Simulation summary

HfNiGe$_2$ [Pmn2$_1$], ε_[001] = +2.4%, uniaxial by SevenNet-0 (machine-learned potential) → E$_{strained}$ − E$_{unstrained}$ 2.216 meV atom⁻¹, uniaxial stress (+ tensile, − compressive) 1.831 GPa
hexagonal chromium disilicide by LDA (remark: without LO-TO splitting) → maximum zone-center phonon frequency (no LO-TO splitting) 488 cm^-1; vs lab value: highest zone-centre phonon 456 cm⁻¹ (the highest Raman-active mode, at 295 K, by Raman spectroscopy, on a single crystal)
C15 ScAl$_2$ by WC → cell volume per atom 18 A^3/atom
TiPtSi4 [Amm2] by PBE → near-Fermi-level density of states (DOS, window half-width ≈ 0.2 eV) 0.510 states/eV per atom
SnGe [I-4m2] by LDA → density of states at the Fermi level 0.439 states/eV per atom, average electron speed at the Fermi level 12.60 10⁵ m/s
Ba$_2$LaTaO$_6$ [R-3], (0001) plane strained biaxially by +1.5% by r²SCAN → E$_{strained}$ − E$_{unstrained}$ 5.203 meV atom⁻¹, ⟨σ$_∥$⟩ (tension positive) 3.374 GPa
YInGaN$_3$ [C2/m] by PBEsol → effective mass of electrons 0.11 m0
TiSnSi$_2$O$_8$ [P3], under 1.5 GPa pressure by GW (G0W0 from PBE) → calculated electronic band gap 6.4 eV
delta′-dititanium nitride, (001) plane strained biaxially by -2.4% by PBEsol → lattice constant a 4.008 Å, lattice constant c 8.896 Å, mass density 5.101 g/cm^3, mean nearest-neighbour distance 2.012 Å, shortest center-to-vertex distance in the N coordination polyhedron 2.012 Å, distance from nitrogen to the furthest atom in its first coordination sphere 2.048 Å; vs lab value: unstrained Ti2N (P42/mnm): density 4.91 g/cm³ (X-ray density); unstrained Ti2N (α, tetragonal, I41/amd): a = 4.14, c = 8.805 Å
WSnSi [Cmcm], fixed WGeSi cell by LDA (remark: doubtful) → near-Fermi-level density of states (DOS, window half-width ≈ 0.2 eV) 0.111 states/eV per atom
BeTiN$_2$ [P-6m2] by PBE+D3(BJ) → cell volume per atom 11 A^3/atom
cubic perovskite strontium titanate by PBE → effective mass of electrons 0.58 m0; vs lab value: electron mass 1.5 mₑ (a cyclotron mass, at a low temperature, by quantum oscillations, on electron-doped single crystals)
ordered KNaSi$_{0.25}$Ge$_{0.75}$As$_2$ [C2], (001) plane strained biaxially by -1.2% by PBE → lattice constant a 9.316 Å, lattice parameter b 12.77 Å, lattice constant c 9.616 Å, mass density 3.176 g/cm^3, mean nearest-neighbour distance 2.755 Å, shortest center-to-vertex distance in the As coordination polyhedron 2.402 Å
Ti$_2$Ru$_4$PtAl$_3$ [R3m], ε_[0001] = -3%, uniaxial by r2SCAN+rVV10 → calculated electronic band gap 0.0 eV
Pt$_2$CuIn [P4/mmm] by MACE-MPA-0 (machine-learned potential) → ΔE$_f$ -0.4 eV per atom
zinc blende boron phosphide by PBEsol → ε$_s$ 9; vs lab value: static permittivity 11 (cubic, 298 K)
ordered Ba$_{0.5}$Sr$_{0.5}$TiO$_3$ [Pmm2], under 3 GPa pressure by LDA (remark: doubtful) → cell volume per atom 12 A^3/atom
ordered PbS$_{0.75}$Se$_{0.25}$ [R-3m], (0001) plane strained biaxially by -1.5% by HSE06 → calculated direct band gap 0.615 eV
kappa-alumina, (001) plane strained biaxially by -1% by PET-OMat-S+D3(BJ) (machine-learned potential) → E$_{strained}$ − E$_{unstrained}$ 2.430 meV atom⁻¹, ⟨σ$_∥$⟩ (tension positive) -4.369 GPa
Fe$_2$Co$_3$Ni$_3$ [P4mm] by r²SCAN → cell volume per atom 11 A^3/atom
tungsten disilicide [Fm-3m] by r²SCAN → near-Fermi-level density of states (DOS, window half-width ≈ 0.2 eV) 0.737 states/eV per atom, total-energy difference E − E_P6222 844.1 meV atom⁻¹
Pb$_5$Ga$_3$ [Pmmm] by PBE (remark: doubtful: it includes the strain energy of another functional's geometry) → ΔE$_f$ 0.1 eV per atom
ordered In$_{0.5}$Ga$_{0.5}$Se$_{0.5}$Te$_{0.5}$ [P-6m2] by PET-OMat-S+D3(BJ) (machine-learned potential) (remark: without LO-TO splitting) → maximum zone-center phonon frequency (no LO-TO splitting) 279 cm^-1
calcite-type cobalt carbonate, +3% strain along [0001], no Poisson relaxation by CHGNet 0.3.0 (machine-learned potential) → lowest optical phonon frequency at Γ (imaginary shown as negative) 70.96 cm^-1
WReSSe$_3$ [P3m1], under 4 GPa pressure by PBE+D3(BJ) → cell volume per atom 18 A^3/atom
Ti$_2$CuZnSi$_4$ [P-4m2], fixed Hf$_2$CuZnSi$_4$ cell by PBE → near-Fermi-level density of states (DOS, window half-width ≈ 0.2 eV) 0.209 states/eV per atom
PtCu$_3$Al$_6$ [Pm] by PET-MAD-S 1.6 (machine-learned potential) → ΔE$_f$ -0.4 eV per atom
CdZnAsCl [P3m1] by optB88-vdW → cell volume per atom 27 A^3/atom
Cu5Ge2 [R-3m], -2.4% biaxial strain in the (0001) plane by PET-MAD-S 1.6 (machine-learned potential) → E$_{strained}$ − E$_{unstrained}$ 12.78 meV atom⁻¹, ⟨σ$_∥$⟩ (tension positive) -6.584 GPa
HfGe$_4$SiN$_8$ [C2/m], ε_[001] = -1.5%, uniaxial by HSE06@PBE → calculated direct band gap 2.251 eV
PbCuO2 [P4/mmm] by PBE → bulk modulus B 109 GPa
barium oxide [P4/nmm] by r2SCAN+D3(BJ) → effective mass of electrons 0.75 m0; vs lab value: BaO (phase not stated): electron mass 0.59 m_e (600 K, Hall mobility)